CHGNet 0.3.0 (machine-learned potential) predicts that ordered Ga0.5Al0.5As [P3m1, #156] (+3.6% equibiaxial strain in (0001)) has a volume of 24.3 Å³ per atom.
PBE+D3(BJ) predicts that AgO4I [I-42m, #121] ((001) biaxial strain, ε_∥ = +2.4%, ε_⊥ = 0) has an E_strained − E_unstrained of 4.761 meV/atom and an average in-plane normal stress (+ tensile, − compressive) of 2.024 GPa.
rigid-ion Morse (force field) gives cubic perovskite TiSrO3 (-1.5% [111] uniaxial strain) an E_strained − E_unstrained of 2.611 meV/atom and an axial stress under uniaxial loading (tensile positive) of -4.630 GPa.
GGA-PBE predicts that CrNb2Hf2N5 [I4/mmm, #139] (-1.2% equibiaxial strain in (001)) has a near-Fermi-level density of states (DOS, window half-width ≈ 0.2 eV) of 0.410 states/eV per atom, a spin polarization near the Fermi level of 15.99 % and a highest spin magnetic moment among all atomic sites of 2.180 μB.
WC gives ordered Ge0.5Si0.5C [P3m1, #156] a calculated direct gap E_g,dir of 3.022 eV.
SevenNet-l3i5 (machine-learned potential) gives ZrO2 [P42/nmc, #137] (-0.5% equibiaxial strain in (001)) a volume of 11.7 Å³ per atom. Measurements on unstrained ZrO2 (P42/nmc) find a volume of 11.16 Å³/atom (diffraction).
PW91 gives MnCdTe2 [P3m1, #156] (remark: not the ground state) a highest spin magnetic moment among all atomic sites of 4.253 μB.
MACE-MPA-0 (machine-learned potential) predicts that CaYGaO4 [I4mm] has a wavenumber of the lowest-lying optical phonon at the Brillouin zone centre (negative if imaginary) of -51.26 cm⁻¹.
GFN1-xTB (tight binding) gives ordered Ga0.25Al0.75As [P2/m, #10] (+2% equibiaxial strain in (100)) (remark: doubtful: it relaxed to a cell whose proportions differ from the given one's by over 8%) a volume of 17.9 Å³ per atom.
GGA-PBEsol predicts that In2GaYN4 [Pm] (at 3 GPa) has a CBM effective mass of 0.13 m₀.
MACE-MPA-0 (machine-learned potential) predicts that HgCd5S3Te3 [P3m1, #156] (+1% equibiaxial strain in (11-20)) has a volume of 32.0 Å³ per atom.
SevenNet-l3i5 (machine-learned potential) gives CuNi [P-6m2, #187] an E − E(P4/mmm) of -9.82 meV/atom.
SevenNet-l3i5 (machine-learned potential) gives Co2IrSi6 [P-3m1, #164] a polycrystalline shear modulus in the Voigt-Reuss-Hill approximation of 19.46 GPa, an E_VRH of 56.16 GPa, a single-crystal elastic constant C11 of 191.0 GPa, a single-crystal elastic constant C12 of 140.6 GPa, a single-crystal elastic constant C13 of 148.4 GPa and a single-crystal elastic constant C33 of 237.8 GPa.
GGA-PBEsol predicts that ordered In0.25Al0.75 [Cmmm, #65] has a calculated band-gap energy of 0.00 eV.
MACE-MPA-0 (machine-learned potential) predicts that MoW2O9 [Cmmm, #65] has a wavenumber of the lowest-lying optical phonon at the Brillouin zone centre (negative if imaginary) of -209.5 cm⁻¹.
GGA-PBEsol gives a two-dimensional crystal of ordered TiSnS3.5Se0.5 a work function φ of 6.10 eV.
GGA-PBEsol gives a sheet of TaS2 (+0.75% biaxial strain in its plane) a work function φ of 5.97 eV.
GGA-PBE predicts that GeScGaTe4 [I-4m2, #119] has a near-Fermi-level density of states (DOS, window half-width ≈ 0.2 eV) of 0.554 states/eV per atom.
MS2 predicts that Nb2AlScO8 [C222, #21] (remark: doubtful: it includes the strain energy of another functional's geometry) has an E_f of -3.08 eV/atom.
SCAN gives In2Ni3 [R-3m, #166] a near-Fermi-level density of states (DOS, window half-width ≈ 0.2 eV) of 0.485 states/eV per atom.
GGA-PBEsol predicts that ordered In0.4Ga0.2Al0.4N [R3m, #160] (-1.2% equibiaxial strain in (0001)) has an out-of-plane strain normal to (0001) of 0.600 %.
GGA-PBE predicts that calcite-type CoCO3 (+3% [0001] uniaxial strain) (remark: without LO-TO splitting) has a highest phonon wavenumber at q = 0 (without LO–TO splitting) of 1334 cm⁻¹.
r²SCAN predicts that Zr2SnCaO6 [P4/mmm, #123] has a CBM effective mass of 0.70 m₀.
GGA-PBEsol gives Ta2TiMgO8 [P2, #3] a bulk modulus of 181 GPa.
GGA-PBE gives MoSi3C4 [Cm, #8] a volume of 11.2 Å³ per atom.
GGA-PBE predicts that CsGeI2Br [Pmmm, #47] (+1% equibiaxial strain in (001)) has a calculated direct gap E_g,dir of 1.803 eV.
LDA predicts that TiAl [P-6m2] (+2% biaxial strain in the (0001) plane) has a volume of 16.1 Å³ per atom.
PBE0@PBE gives ordered Hf0.5Zr0.5SiO4 [I-4m2, #119] (+1.6% equibiaxial strain in (001)) a calculated band-gap energy of 7.46 eV.
GGA-PBEsol gives HfPbO3 [P4mm, #99] an E_f of -2.63 eV/atom.
PET-OMAD-S (machine-learned potential) gives ordered PtSi0.75Ge0.25 [Pm, #6] (+1.5% equibiaxial strain in (001)) an E_strained − E_unstrained of 5.324 meV/atom and an average in-plane normal stress (+ tensile, − compressive) of 3.635 GPa.
rev-vdW-DF2 predicts that Bi2PCl [P3m1] has a ρ_calc of 7.152 g/cm³, a mean distance to the closest neighbouring atom of 2.868 Å, a unit cell dimension a of 4.173 Å, a lattice constant c of 22.37 Å and an average distance from the Bi site to its first coordination shell of 2.888 Å.
GGA-PBEsol predicts that HfGeSi2O8 [Pm] (+1.5% biaxial strain in the (010) plane) has a unit cell dimension a of 4.451 Å, a b of 2.845 Å, a lattice constant c of 9.059 Å, a ρ_calc of 6.302 g/cm³, a mean distance to the closest neighbouring atom of 1.856 Å and a minimum first-shell distance around Hf of 2.004 Å.